formula	space group	case	method	ionization energy [eV]	lab value
HfZrO4	P21/m	(010) surface, 5.4 Å film	DFT-PBE	5.9	-
wurtzite indium monoantimonide(10-10) surface	No. 186	8.0 Å thick	DFT-PBEsol	4.6	InSb (F-43m): ionisation energy 4.8 eV (photoemission threshold)
antimony(III) selenide (Sb₂Se₃)	No. 62	2D form, number of layers: 1	DFT (LDA)	5.2	Sb2Se3 (orthorhombic, Pbnm setting, Pnma): ionisation energy 5.13 eV ((100) face, XPS valence band edge and secondary electron cut-off)
Al₂NP(11-20) surface	No. 156	7.0 Å thick	DFT (LDA)	5.4	-